First-principles data

Formula; Symmetry; Case; lab value; Method; Average volume per atom [Å³/atom]
LiCaN; P42/mmc; -; -; DFT (PBEsol); 15.1
Na2CdF6; Fm-3m; -; -; HSE06 hybrid DFT; 14.2
ZnSe; -; +1.5% axial strain in the [001] direction; unstrained ZnSe (F-43m): volume = 22.76 Å³/atom (diffraction); DFT (PBEsol); 22.4
K2Li4PSb; Pmm2; -; -; HISS+SOC; 24.6